Simulation summary

hybrid DFT (HSE06) run on rhombohedral Al4C3 [R-3m] finished: volume = 11.4 Å³/atom; vs expt.: volume 11.42 Å³/atom (diffraction)
DFT (r2SCAN) run on Cs2RbKHf2Mo2N8 [Pca21], (101) surface (remark: may be polar) finished: surface energy = 1.11 J/m2
DFT (r2SCAN) run on ZrSn3O8 [P2/m] finished: density = 6.47 g/cm³, energy above competing phases = 20 meV/atom, cohesive energy = 5.50 eV/atom
DFT (r2SCAN) run on monoclinic Si₂Te₃ [C2] finished: bulk modulus = 12 GPa
DFT (r2SCAN) run on tetragonal Ag₂Pd₅Sm [I4/mmm] (remark: 4f moments left out) finished: net magnetic moment = 0.00 μB/atom
DFT (r2SCAN) run on Sr5Bi3O12 [P-1] finished: spin polarisation of the current, negative for the minority spin = 0.00 %, lowest plasma frequency of any direction = 0.32 eV, highest plasma frequency of any direction = 1.79 eV, resistivity times mean free path = 85.6 10⁻¹⁶ Ω m², resistivity times mean free path, along the best axis = 38.3 10⁻¹⁶ Ω m², resistivity times mean free path, along the worst axis = 927.7 10⁻¹⁶ Ω m²
DFT (r2SCAN) run on hexagonal SnIn [P6₃/mmc] finished: net magnetic moment = 0.00 μB/atom
DFT (r2SCAN) run on hexagonal AlMnB₄ [P6/mmm] finished: density = 4.14 g/cm³, energy above competing phases = 18 meV/atom, cohesive energy = 5.44 eV/atom, states at Fermi level = 0.19 per eV per atom
r2SCAN+rVV10 run on orthorhombic NiCs₂Te₂ (201) surface [Cmmm], nonmagnetic calculation finished: surface energy = 0.35 J/m2
hybrid DFT (HSE06) run on orthorhombic IrRhSe₃ [Pca2₁] finished: calculated least direct gap = 0.40 eV
DFT (r2SCAN) run on monoclinic HfScBiSrO₆ [Pc] finished: volume = 13.6 Å³/atom
r2SCAN+rVV10 run on monoclinic Po₂Te₃ (401̄) surface [C2/m] (remark: perhaps lowered by a distortion) finished: surface energy = 0.31 J/m2